Computed values

crystal  symmetry  functional  net spin moment [μB per atom]  experiment
NaCrTe₂  R3̄m  LDA  0.75  NaCrTe2 (P-3m1): saturation moment per atom 0.65 μB (single crystal, in a saturating field, 2 K, SQUID magnetometry)
V6Ni16GeSi6  Fm-3m  PBE  0.27  -